Calculated properties

In the lab, ZrRh3 (Pm-3m) shows a Debye temperature of 436 K (calorimetric). PBEsol gives L12 ZrRh3 [Pm-3m] a longitudinal speed of sound of 6.04 km/s, a transverse speed of sound of 3.36 km/s and a Debye temperature of 450 K.
In experiments on CuI (F-43m), the electronic permittivity is 4.84. r²SCAN+rVV10 with independent particles and HSE06's gap gives γ-copper(I) iodide [No. 216] (based on the r²SCAN-rVV10 crystal structure) an electronic permittivity of 5.32.
Experimentally, Tm (P63/mmc) has a bulk modulus of 44.5 GPa (hexagonal). r2SCAN gives hcp thulium a bulk modulus of 46 GPa.
AM05 gives K2Au2SnS4 [P-1] a lattice constant a of 7.409 Å, a lattice constant b of 8.400 Å, a lattice constant c of 9.333 Å, a cell angle α of 71.50 degrees, a cell angle β of 82.43 degrees and a cell angle γ of 68.28 degrees.